Compound & Symmetry & System & Method & Result & experiment \\
\hline
AlGaInP$_{3}$ & P3m1 & - & GFN1-xTB (tight binding) & shear modulus (VRH average) 33.78 GPa; Hill-averaged Young's modulus 87.39 GPa; C$_{11}$ 119.7 GPa; C$_{12}$ 46.48 GPa; C$_{13}$ 41.98 GPa; C$_{33}$ 135.6 GPa & - \\
NbZrC & R3m & - & SevenNet-l3i5 (machine-learned potential) & shear modulus (VRH average) 52.15 GPa; Hill-averaged Young's modulus 140.2 GPa; C$_{11}$ 267.4 GPa; C$_{12}$ 114.8 GPa; C$_{13}$ 94.27 GPa; C$_{33}$ 218.8 GPa & - \\
NbVCS & R3m & - & MACE-MPA-0 (machine-learned potential) & shear modulus (VRH average) 66.73 GPa; Hill-averaged Young's modulus 171.8 GPa; C$_{11}$ 237.2 GPa; C$_{12}$ 61.15 GPa; C$_{13}$ 95.70 GPa; C$_{33}$ 233.9 GPa & - \\
WMoC & Pmn2$_{1}$ & - & PET-OMAD-S (machine-learned potential) & shear modulus (VRH average) 135.7 GPa; Hill-averaged Young's modulus 354.5 GPa; Poisson's ratio (Voigt–Reuss–Hill average) 0.306; longitudinal sound speed in the polycrystalline material 6.066 km/s; aggregate shear-wave velocity V$_{S}$ 3.207 km/s; θ$_{D}$ from the mean sound velocity 463.1 K & - \\
ZnBeS$_{2}$ & P-4m2 & - & PET-OMat-S (machine-learned potential) & shear modulus (VRH average) 45.62 GPa; Hill-averaged Young's modulus 115.0 GPa; C$_{11}$ 146.9 GPa; C$_{12}$ 29.84 GPa; C$_{13}$ 59.98 GPa; C$_{33}$ 125.4 GPa & - \\
ordered BeSe$_{0.5}$S$_{0.5}$ & P-4m2 & - & PET-OMAD-S (machine-learned potential) & shear modulus (VRH average) 56.66 GPa; Hill-averaged Young's modulus 138.7 GPa; frequency of the highest optical mode at Γ in the computed cell 629.6 cm-1; energy of mixing ΔE$_{mix}$ (reference states: BeSe and BeS, both in space group F-43m) 15.09 meV/atom; Poisson's ratio (Voigt–Reuss–Hill average) 0.224; longitudinal sound speed in the polycrystalline material 6.783 km/s & - \\
PbFI & P4/nmm & - & DFT (PBEsol) & shear modulus (VRH average) 12.11 GPa; Hill-averaged Young's modulus 30.16 GPa; C$_{11}$ 59.71 GPa; C$_{12}$ 21.39 GPa; C$_{13}$ 13.59 GPa & - \\
antifluorite potassium selenide & - & - & DFT (r2SCAN) & shear modulus (VRH average) 8.58 GPa; Hill-averaged Young's modulus 22.15 GPa; C$_{11}$ 30.47 GPa; C$_{12}$ 11.33 GPa; C$_{44}$ 7.97 GPa & - \\
GaBP$_{2}$ & P3m1 & - & PET-OMAD-S (machine-learned potential) & shear modulus (VRH average) 66.99 GPa; Hill-averaged Young's modulus 166.2 GPa; C$_{11}$ 182.8 GPa; C$_{12}$ 69.42 GPa; C$_{13}$ 41.86 GPa; C$_{33}$ 298.5 GPa & - \\
half-Heusler TiCoAs & F-43m & - & DFT (PBEsol) & shear modulus (VRH average) 97.25 GPa; Hill-averaged Young's modulus 247.4 GPa; C$_{11}$ 303.7 GPa; C$_{12}$ 119.3 GPa; C$_{44}$ 100.8 GPa & - \\
niningerite (magnesium sulphide) & - & - & DFT (PBEsol) & shear modulus (VRH average) 55.20 GPa; Hill-averaged Young's modulus 134.3 GPa; C$_{11}$ 154.5 GPa; C$_{12}$ 41.42 GPa; C$_{44}$ 54.33 GPa; frequency of the highest optical mode at Γ in the computed cell 306.7 cm-1 & - \\
Mo$_{3}$Ta$_{2}$ & R-3m & - & EAM (force field) & shear modulus (VRH average) 98.07 GPa; Hill-averaged Young's modulus 257.7 GPa; C$_{11}$ 368.9 GPa; C$_{12}$ 169.4 GPa; C$_{13}$ 159.9 GPa; C$_{33}$ 363.3 GPa & - \\
α-MgH2 & P42/mnm & -0.5% uniaxial strain along [110] & DFT (PBEsol) & shear modulus (VRH average) 32.76 GPa; Hill-averaged Young's modulus 81.29 GPa; E(ε) − E(0) 0.103 meV/atom; Poisson's ratio (Voigt–Reuss–Hill average) 0.241; longitudinal sound speed in the polycrystalline material 8.108 km/s & - \\
WGeTi & I4mm & - & SevenNet-l3i5 (machine-learned potential) & shear modulus (VRH average) 70.52 GPa; Hill-averaged Young's modulus 189.3 GPa; C$_{11}$ 248.8 GPa; C$_{12}$ 179.0 GPa; C$_{13}$ 154.8 GPa; C$_{33}$ 333.7 GPa & - \\
ordered SrSe$_{0.5}$S$_{0.5}$ & P4/mmm & - & PET-OMAD-S (machine-learned potential) & shear modulus (VRH average) 29.38 GPa; Hill-averaged Young's modulus 73.40 GPa; frequency of the highest optical mode at Γ in the computed cell 184.0 cm-1; energy of mixing ΔE$_{mix}$ (reference states: SrS and SrSe, both in space group Fm-3m) 13.10 meV/atom; Poisson's ratio (Voigt–Reuss–Hill average) 0.249; longitudinal sound speed in the polycrystalline material 4.569 km/s & - \\
InTiAlP3 & P3m1 & - & PET-OMat-S (machine-learned potential) & shear modulus (VRH average) 22.80 GPa; Hill-averaged Young's modulus 61.68 GPa; C$_{11}$ 108.6 GPa; C$_{12}$ 50.01 GPa; C$_{13}$ 49.81 GPa; C$_{33}$ 111.9 GPa & - \\
cubic disodium sulfide & - & -2% biaxial strain in the (001) plane & DFT (PBEsol) & shear modulus (VRH average) 18.93 GPa; Hill-averaged Young's modulus 47.78 GPa; E(ε) − E(0) 4.032 meV/atom; avg. in-plane stress (+ = tension) -1.308 GPa; Poisson's ratio (Voigt–Reuss–Hill average) 0.262 & - \\
LiRuGa2 & Fm-3m & - & PET-OMAD-S (machine-learned potential) & shear modulus (VRH average) 37.36 GPa; Hill-averaged Young's modulus 101.4 GPa; C$_{11}$ 131.5 GPa; C$_{12}$ 111.4 GPa; C$_{44}$ 82.44 GPa; Poisson's ratio (Voigt–Reuss–Hill average) 0.357 & - \\
β-HgS & F-43m & at 2 GPa & DFT (PBEsol) & shear modulus (VRH average) 14.11 GPa; Hill-averaged Young's modulus 39.66 GPa; C$_{11}$ 79.44 GPa; C$_{12}$ 65.16 GPa; C$_{44}$ 22.20 GPa; Poisson's ratio (Voigt–Reuss–Hill average) 0.406 & HgS (cubic, F-43m) at ambient pressure: C11 81.3 GPa; HgS (β, F-43m) at ambient pressure: C12 62.2 GPa (300 K), C44 26.4 GPa (300 K) \\
Nb$_{3}$ZrC$_{4}$ & Pmmm & - & PET-MAD-S 1.6 (machine-learned potential) & shear modulus (VRH average) 174.9 GPa; Hill-averaged Young's modulus 431.5 GPa; Poisson's ratio (Voigt–Reuss–Hill average) 0.233; longitudinal sound speed in the polycrystalline material 8.222 km/s; aggregate shear-wave velocity V$_{S}$ 4.848 km/s; θ$_{D}$ from the mean sound velocity 705.4 K & - \\
ScNaSe$_{2}$ & R-3m & - & PET-OMAD-S (machine-learned potential) & shear modulus (VRH average) 27.56 GPa; Hill-averaged Young's modulus 68.66 GPa; C$_{11}$ 92.11 GPa; C$_{12}$ 26.01 GPa; C$_{13}$ 25.49 GPa; C$_{33}$ 69.95 GPa & - \\
NiCo$_{3}$Si$_{8}$ & Pm-3m & - & PET-OMAD-S (machine-learned potential) & shear modulus (VRH average) 81.89 GPa; Hill-averaged Young's modulus 213.8 GPa; frequency of the highest optical mode at Γ in the computed cell 406.7 cm-1; energy of mixing ΔE$_{mix}$ (reference states: CoSi$_{2}$ and NiSi$_{2}$, both in space group Fm-3m) -34.09 meV/atom; Poisson's ratio (Voigt–Reuss–Hill average) 0.305; longitudinal sound speed in the polycrystalline material 7.591 km/s & - \\
PbF2 & Fm-3m & - & DFT (PBE) & shear modulus (VRH average) 22.91 GPa; Hill-averaged Young's modulus 61.75 GPa; C$_{11}$ 103.3 GPa; C$_{12}$ 49.57 GPa; C$_{44}$ 20.59 GPa & shear modulus 22.43 GPa (fluorite, 298 K, Hill average of single-crystal elastic constants, resonance), Young's modulus 60.6 GPa (β), C11 96.1 GPa (at room temperature), C12 46 GPa (cubic), C44 24.54 GPa (fluorite, single crystal) \\
Al$_{5}$ZrTaTi & P4/mmm & - & PET-OMAD-S (machine-learned potential) & shear modulus (VRH average) 66.09 GPa; Hill-averaged Young's modulus 165.1 GPa; C$_{11}$ 168.7 GPa; C$_{12}$ 96.86 GPa; C$_{13}$ 67.27 GPa; C$_{33}$ 185.7 GPa & - \\
PtBe$_{5}$ & F-43m & - & PET-OMAD-S (machine-learned potential) & shear modulus (VRH average) 143.2 GPa; Hill-averaged Young's modulus 333.8 GPa; C$_{11}$ 370.9 GPa; C$_{12}$ 63.79 GPa; C$_{44}$ 136.7 GPa; Poisson's ratio (Voigt–Reuss–Hill average) 0.165 & - \\
rocksalt strontium selenide & Fm-3m & - & DFT (PBEsol) & shear modulus (VRH average) 29.27 GPa; Hill-averaged Young's modulus 72.32 GPa; C$_{11}$ 107.0 GPa; C$_{12}$ 14.83 GPa; C$_{44}$ 21.42 GPa & - \\
In2GaN3 & Immm & - & MACE-MPA-0 (machine-learned potential) & shear modulus (VRH average) 96.37 GPa; Hill-averaged Young's modulus 244.6 GPa; Poisson's ratio (Voigt–Reuss–Hill average) 0.269; longitudinal sound speed in the polycrystalline material 6.207 km/s; aggregate shear-wave velocity V$_{S}$ 3.490 km/s; θ$_{D}$ from the mean sound velocity 505.8 K & - \\
NbHf$_{2}$CN$_{2}$ & P3m1 & - & PET-OMat-S (machine-learned potential) & shear modulus (VRH average) 144.6 GPa; Hill-averaged Young's modulus 364.0 GPa; C$_{11}$ 435.0 GPa; C$_{12}$ 145.8 GPa; C$_{13}$ 176.2 GPa; C$_{33}$ 395.5 GPa & - \\
La4BiSb3 & Pm-3m & - & DFT (PBEsol) & shear modulus (VRH average) 30.33 GPa; Hill-averaged Young's modulus 77.15 GPa; frequency of the highest optical mode at Γ in the computed cell 133.8 cm-1; energy of mixing ΔE$_{mix}$ (reference states: LaSb and LaBi, both in space group Fm-3m) 2.328 meV/atom; Poisson's ratio (Voigt–Reuss–Hill average) 0.272; longitudinal sound speed in the polycrystalline material 3.743 km/s & - \\
YNaSe$_{2}$ & R-3m & - & DFT (PBEsol) & shear modulus (VRH average) 26.47 GPa; Hill-averaged Young's modulus 65.43 GPa; C$_{11}$ 91.62 GPa; C$_{12}$ 24.21 GPa; C$_{13}$ 22.59 GPa & - \\
TlBiS$_{2}$ (thallium bismuth sulfide) & R-3m & - & DFT (PBEsol) & shear modulus (VRH average) 24.78 GPa; Hill-averaged Young's modulus 63.38 GPa; C$_{11}$ 87.39 GPa; C$_{12}$ 26.40 GPa; C$_{13}$ 35.15 GPa & - \\
Al$_{2}$RhTi & P3m1 & - & PET-MAD-S 1.6 (machine-learned potential) & shear modulus (VRH average) 63.26 GPa; Hill-averaged Young's modulus 160.9 GPa; C$_{11}$ 187.0 GPa; C$_{12}$ 59.04 GPa; C$_{13}$ 78.81 GPa; C$_{33}$ 277.1 GPa & - \\